Computed values

At the MACE-MPA-0 (machine-learned potential) level, a neutral Sr vacancy in SrZn2Sb2 [P-3m1] (30-atom cell, from the pure elements) shows an E_form of 2.90 eV.

According to PBEsol, Ni8GeSi3 [Pm] has a lattice parameter a of 4.951 Å, a b-axis length of 3.722 Å and a c-axis lattice parameter of 7.050 Å.

According to r2SCAN, a slab cut parallel to the (0001) plane of Ti (thickness ≈ 12 Å, Al substituted for the outermost Ti) has an electron work function of 4.52 eV.

According to PBEsol, NbInN2 [P4/mmm] has a density ρ of 8.362 g/cm3, an average nearest-neighbor distance of 2.221 Å, an average distance d_avg from In to the 6 nearest atoms of 2.272 Å and an average distance d_avg from Nb to the 6 nearest atoms of 2.272 Å.

According to vdW-DF-cx, P substituting for Te in MgTe [Cmc21] (under +1.5% of biaxial strain in the (10-10) plane, 1 in 16) (remark: doubtful: it includes the strain energy of another functional's geometry) has a substitution energy of 2.17 eV.

At the LDA level, the Li2AgPd(110) surface [Fm-3m] (slab thickness = 4.2 Å) shows an electron work function of 3.73 eV.

According to r2SCAN, the Zr2Au(100) surface [I4/mmm] (slab thickness = 8.3 Å) has an electron work function of 3.40 eV.

According to PBEsol, ordered Hf0.25Zr0.75N [P-1] has a density of states within about 0.4 eV of the Fermi energy of 0.320 states/eV per atom.

According to HSE06@PBE, the SiO2(100) surface [I4_1/amd] (slab thickness = 5.3 Å) has a computed electronic band gap of 5.94 eV. As measured, bulk SiO2 (amorphous, fused silica) has a band gap of 9.0 eV (298 K).

According to LDA, a neutral N vacancy (next to 3 Si) in Zr3Si3N8 [R3] (28-atom cell) has a computed widest band gap in the vicinity of the Fermi level of 1.130 eV and a computed energy of the lowest unoccupied state relative to the highest occupied state of 0.000 eV.

At the PBEsol level, the (11-20) surface of In5P3As2 [R3m] (4.2 Å film) shows a computed electronic band gap of 1.62 eV. When In5P3As2 (alloy, F-43m) is measured, the band gap is 0.93 eV (film, 4 K, photoluminescence).

According to LAK, a fluorine substitutional on oxygen (F_O) (site 2 of 3) in ordered PbZr0.5Ti0.5O3 [I4mm] (sublattice concentration 1/18) (remark: doubtful: it includes the strain energy of another functional's geometry) has a substitution energy of -0.04 eV.

According to r2SCAN, a neutral tungsten monovacancy (V_W) (site 1 of 3) in NbW3S2Se6 [P1] (24 atoms per supercell) has a density of states within about 0.4 eV of the Fermi energy of 0.427 states/eV per atom.

According to PBEsol, a sheet of BiSbSeTe2 (remark: doubtful) has a valence band maximum below the vacuum level of 5.39 eV.

At the MACE-MPA-0 (machine-learned potential) level, Li2AgAl [F-43m] shows a cell volume per atom of 15.6 Å3/atom. When it is measured, the volume is 16.00 Å³/atom (diffraction).

According to r2SCAN+D3(BJ)-ATM+SOC, the ordered Hf0.5Ti0.5Si(010) surface [Pmc2_1] (slab thickness = 15.4 Å) (remark: doubtful: it includes the strain energy of another functional's geometry) has an E_surf of 2.79 J/m².

According to PBE, a neutral V vacancy (8-fold site) in TaNbV2O10 [Pm] (28-atom cell) has a maximum host-atom displacement of 1.057 Å.

According to LDA, an oxygen substitutional on nitrogen (O_N) (site 2 of 2) in β-Si3N4 [P6_3/m] (sublattice concentration 1/16) (remark: doubtful: it includes the strain energy of another functional's geometry) has a substitution energy of 1.25 eV.

At the WC level, ZrCo6Si2Ge4 [P-6m2] shows a mixing enthalpy with respect to P6/mmm ZrCo6Ge6 and P6/mmm ZrCo6Si6 of -2.046 meV/atom.

At the vdW-DF-cx level, a platinum substitutional on cobalt (Pt_Co) in CoSb3 skutterudite (sublattice concentration 1/8) (remark: doubtful) shows a net spin magnetic moment per cell of 0.014 μ_B and a largest atomic spin magnetic moment of 0.003 μ_B.

At the PBEsol level, In2GaAsP2 [Cc] shows an E_form of -0.25 eV atom⁻¹.

At the PBE+D3(BJ) level, a sheet of Bi2Te2Se [R-3m] (1 layer) shows an average nearest-neighbor distance of 3.047 Å, a separation of the outermost nuclei along the surface normal of 7.271 Å and a lattice parameter a of 4.263 Å.

According to PBEsol, the Sn(001) surface [Cmce] (slab thickness = 12.9 Å) (remark: doubtful) has a density of states within about 0.2 eV of the Fermi energy of 0.611 states/eV per atom.

According to PBEsol, Sb substituting for Mg (site 1 of 2) in Mg2SnSiN4 [I-4] (1 in 8) has a computed widest band gap in the vicinity of the Fermi level of 0.344 eV and a computed energy of the lowest unoccupied state relative to the highest occupied state of 0.000 eV.

At the PBE level, Ni2PI [Pmn21] shows an E_form of -0.15 eV atom⁻¹.

At the PBE level, the (110) surface of Mn2NiAg [P4/mmm] (6.1 Å film) shows an average nearest-neighbor distance of 2.554 Å, a slab thickness d between the centres of the outermost atoms of 4.163 Å and a shortest interatomic distance of 2.401 Å.

At the HSEsol level, a lead substitutional on indium (Pb_In) (4-fold site) in tetragonal InTe (sublattice concentration 1/16) shows a largest atomic spin magnetic moment of 0.037 μ_B.

According to PET-MAD-S 1.6 (machine-learned potential), a neutral In vacancy in AlIn2GaAs2Sb2 [Pmm2] (32-atom cell, from the pure elements) has an E_form of 2.40 eV.

At the PBEsol level, the (110) surface of RuCoAl2 [P4/mmm] (8.2 Å film) shows an average nearest-neighbor distance of 2.465 Å, a slab thickness d between the centres of the outermost atoms of 6.234 Å and a shortest interatomic distance of 2.396 Å.

According to PBEsol, Li3YBi2 [P-3m1] (remark: doubtful: it includes the strain energy of another functional's geometry) has an E_form of -0.70 eV atom⁻¹.

According to PBEsol, the (010) surface of HfTaNbC3 [Imm2] (4.5 Å film) has an average nearest-neighbor distance of 2.158 Å, a slab thickness d between the centres of the outermost atoms of 2.298 Å and a shortest interatomic distance of 2.104 Å.

At the r2SCAN level, ordered In0.4Ga0.6As [R3m] shows a computed widest band gap in the vicinity of the Fermi level of 0.220 eV and a computed energy of the lowest unoccupied state relative to the highest occupied state of 0.220 eV. When In0.4Ga0.6As (alloy, F-43m) is measured, the band gap is 0.9 eV (polycrystal, direct, n-type, extrapolated to 0 K, optical absorption).